We ran EAM (force field) on tetragonal Ta<sub>2</sub>Au<sub>9</sub>Ni (space group P4/mmm) (remark: doubtful: it relaxed to a cell whose proportions differ from the given one's by over 8%) and found that its elastic constant C11 is 148.1 GPa, its elastic constant C12 is 166.4 GPa, its elastic constant C13 is 153.9 GPa, its elastic constant C33 is 167.0 GPa and its elastic constant C44 is 44.27 GPa.

We ran r²SCAN+D4 on C4H10N2S4 (space group P21/c) (+1.5% shear strain between [010] and [001]) and found that its mean electron effective mass is 1.32 m_e.

We ran r2SCAN on orthorhombic Mg<sub>3</sub>NiO<sub>4</sub> (space group Cmmm) and found that its volume is 9.2 Å³/atom.

We ran SevenNet-0 (machine-learned potential) on YNiCu (space group Pmma) (+1% biaxial strain in the (100) plane) (remark: doubtful: it relaxed to a cell whose proportions differ from the given one's by over 8%) and found that its volume is 17.6 Å³/atom.

We ran WC on L12 MnPt<sub>3</sub> (space group Pm-3m) and found that its net magnetic moment is 1.04 μB/atom. As measured, MnPt3 (Pm-3m) has a saturation moment per atom of 1.01 μB.

When AlB2-type CrB<sub>2</sub> (space group P6/mmm) (ε_[0001] = -1%, uniaxial) is calculated with rVV10, the density of states within about 0.4 eV of the Fermi level is 0.694 states/eV per atom, the largest spin moment on one atom is 1.329 μB, the energy relative to the unstrained cell is 0.765 meV/atom and the uniaxial stress, positive in tension is -3.260 GPa. In the lab, unstrained CrB2 (hexagonal C32 (AlB2-type), P6/mmm) shows an ordered moment of 0.5 μB (single crystal, for Cr, neutron scattering).

We ran HSE06 on triclinic Co<sub>8</sub>P<sub>8</sub>Te<sub>5</sub>Se<sub>3</sub> (space group P1) (-2% (001) biaxial strain) and found that its volume is 15.4 Å³/atom.

We ran r²SCAN-L on tetragonal FeNi<sub>2</sub>Pd<sub>2</sub>Cu<sub>3</sub> (space group P4mm) and found that its density of states within about 0.2 eV of the Fermi level is 0.441 states/eV per atom, its spin polarisation near the Fermi level is -19.11 % and its largest spin moment on one atom is 3.047 μB.

When monoclinic C<sub>10</sub>H<sub>4</sub>Br<sub>2</sub>N<sub>4</sub>S<sub>4</sub> (space group P2<sub>1</sub>/c) is calculated with HSE06+D3(BJ) (remark: without LO-TO splitting), the highest zone-center phonon frequency is 3248 cm-1.

We ran r²SCAN+D4 on monoclinic C<sub>3</sub>Br<sub>5</sub>AuClN (space group P2<sub>1</sub>/m) (remark: doubtful: it includes the strain energy of another functional's geometry) and found that its formation energy is 0.06 eV/atom.

We ran GFN1-xTB (tight binding) on monoclinic Bi<sub>4</sub>Te<sub>4</sub>SeS (space group P2/m) (ε_[010] = -0.75%, uniaxial) (remark: doubtful: it relaxed to a cell whose proportions differ from the given one's by over 8%) and found that its volume is 27.8 Å³/atom.

We ran r2SCAN on triclinic Ta<sub>3</sub>NbO<sub>10</sub> (space group P1) and found that its lattice constant a is 4.877 Å, its lattice constant b is 5.547 Å, its lattice constant c is 6.862 Å, its density is 7.841 g/cm³, its mean distance to the nearest neighbour is 1.887 Å and its shortest distance from O to its first shell of neighbours is 1.810 Å.